Simulation summary

Crystal  Symmetry  Case  Functional  Remark  Result  expt.
K2NiF4-type MnK2F4  -  -  r2SCAN+rVV10  -  electron effective mass m* 0.54 m₀  -
Nb2O5  Pbam  +0.5% uniaxial strain along [010]  DFT (PBEsol)  -  hole effective mass (harmonic mean over directions) 4.528 m₀; E(ε) − E(0) 0.047 meV atom⁻¹; uniaxial tensile stress (negative in compression) 0.135 GPa  -
Sn2Si5Ge7  Imm2  Imm2 order with 43% unlike pairs  PET-OMAD-S (machine-learned potential)  -  average volume per atom 23.1 A^3/atom  -
Sn4Ni3Co3S4  No. 8  +1.6% biaxial strain in the (001) plane  DFT (PBEsol)  -  near-Fermi-level density of states (DOS, window half-width ≈ 0.4 eV) 0.647 states/eV per atom; E(ε) − E(0) 4.043 meV atom⁻¹; half-trace of the in-plane stress tensor (compression negative) 2.542 GPa  -
CrVPbO4  No. 62  -  PBE+U  -  formation energy from the elements -2.09 eV/atom  -
SnZnO2  No. 99  -  vdW-DF-cx  -  calculated band gap 1.37 eV  -
TaTiCN  R3m  -  WC  -  near-Fermi-level density of states (DOS, window half-width ≈ 0.2 eV) 0.328 states/eV per atom; average vF 6.804 10⁵ m/s  -
MoWN2Br2  No. 187  at 5 GPa  PBE+D3(BJ)  -  volume change -4.210 %  -
AuCs2PI6  No. 123  -  r2SCAN+D3(BJ)  -  formation energy from the elements -0.96 eV/atom  -
GeZr2O6  No. 5  -  DFT (PBE)  -  average distance from the Zr site to its 4 nearest neighbors 1.966 Å  -
monoclinic VLiO3  No. 15  -3% uniaxial strain along [001]  DFT (PBEsol)  -  average volume per atom 11.4 A^3/atom  -
NaLiTaNbO6  R3  +3.6% uniaxial strain along [0001], other dimensions held  HSE06@PBE  -  calculated direct band gap 6.236 eV  -
PtRhRu2  No. 156  -  r2SCAN meta-GGA  -  calculated band gap 0.00 eV  -
VSiC2  No. 186  -  PET-OMat-S (machine-learned potential)  -  average volume per atom 11.1 A^3/atom  -
NbRuN  No. 156  -  DFT (PBEsol)  -  average volume per atom 12.5 A^3/atom  -
Ru4GeSi3  No. 6  -  DFT (PBEsol)  -  average distance from the Ru site to its 10 nearest neighbors 2.650 Å  -
RbSr3AsSe2  P4/mmm  -3% biaxial strain in the (001) plane  AM05  -  near-Fermi-level density of states (DOS, window half-width ≈ 0.2 eV) 0.231 states/eV per atom; E(ε) − E(0) 16.09 meV atom⁻¹; half-trace of the in-plane stress tensor (compression negative) -2.505 GPa  -
NiCo2Si6  No. 139  -1% uniaxial strain along [110]  DFT (PBE)  -  lattice parameter along the a axis 3.787 Å; unit cell dimension c 16.20 Å; density 4.934 g/cm³; average nearest-neighbor distance 2.312 Å; shortest center-to-vertex distance in the Si coordination polyhedron 2.299 Å; longest Si–neighbour distance in the first coordination sphere 2.344 Å  -
RuZrGe2Si2  No. 5  -2% uniaxial strain along [010]  DFT (PBEsol)  -  longest Zr–neighbour distance in the first coordination sphere 2.781 Å; mean ε_trans 0.611 %  -
Mo2SeS3  -  ultrathin sheet, -2.4% uniaxial strain along a shortest lattice vector  HSE06@PBE  doubtful  electron affinity (EA) 3.32 eV  -
InPt4Gd  No. 216  -0.75% biaxial strain in the (001) plane  rSCAN  -  calculated band gap 0.00 eV  -
MnCo4Ni3  P-4m2  -  PET-OMat-S (machine-learned potential)  -  formation energy from the elements -0.02 eV/atom  -
GeSc2S2Te2  -  ultrathin sheet, +2% biaxial strain in its plane  HSE06 hybrid DFT  -  calculated band gap 0.00 eV  -
ilmenite FeTiO3  -  -  PW91  -  near-Fermi-level density of states (DOS, window half-width ≈ 0.2 eV) 0.438 states/eV per atom; DOS spin polarization near EF -100 %; largest atomic spin magnetic moment 3.563 Bohr magnetons  ordered moment 4 μB (ilmenite, for Fe)
Cu6NiPt  No. 123  +4.5% biaxial strain in the (001) plane  DFT (PBE)  -  strain component in the direction normal to (001) -7.276 %  -
ZnBeSTe  No. 8  -0.8% biaxial strain in the (001) plane  DFT (PBEsol)  -  E(ε) − E(0) 1.122 meV atom⁻¹; half-trace of the in-plane stress tensor (compression negative) -0.950 GPa  -
Ti2Se3Te  No. 156  +1% biaxial strain in the (0001) plane  LAK  -  calculated band gap 0.00 eV  -
MoSi2-type Hf2Cu  I4/mmm  -0.8% biaxial strain in the (001) plane  r2SCAN meta-GGA  without LO-TO splitting  highest phonon wavenumber at q = 0 (without LO–TO splitting) 163 cm-1  -
Mo3WSe3Te5  No. 6  -3% biaxial strain in the (001) plane  PBE+D3(BJ)  -  average volume per atom 22.1 A^3/atom  -
Ga3ScO6  No. 146  -  PBEsol0  -  calculated band gap 5.77 eV  -
VPO5  No. 12  +3% shear strain between [010] and [100]  HSE06 hybrid DFT  -  calculated direct band gap 3.562 eV  -
t-Te  -  -  TPSS  -  average volume per atom 34.7 A^3/atom  volume 33.77 Å³/atom (diffraction)